formula  symmetry  case  functional  remark  result  observed
orthorhombic Mn2RbAsS  Cmcm  -  HSE  -  computed smallest direct band-gap energy Eg,dir 2.17 eV  -
orthorhombic NpCuFrTe3  Cmcm  -  r2SCAN+rVV10  -  shear elastic modulus 16 GPa; elastic modulus (E) 39 GPa  -
monoclinic Cr5Li4O11  C2/m  -  r²SCAN  the magnetic order is undecided  net magnetization 0.30 μB per atom  -
triclinic Mo3Se2I2  P1  -  r²SCAN  -  computed electronic band gap 1.32 eV  -
orthorhombic FeCs2O3  Cmcm  -  r2SCAN+U  -  ρ 5.29 g cm⁻³; energy relative to competing phases 52 meV atom⁻¹  -
triclinic MoKCl4  P-1  -  HSE  -  computed smallest direct band-gap energy Eg,dir 3.54 eV  -
cubic SnI4  P-43m  -  r2SCAN+rVV10  -  first-stage gravimetric iodine release capacity 40.5 %  -
TiMn2  Fd-3m  no spin  r²SCAN  -  ΔHf 0.04 eV per atom  TiMn2 (P63/mmc): formation enthalpy = -87 kJ/mol (give or take 0.023, at 298 K, by drop calorimetry)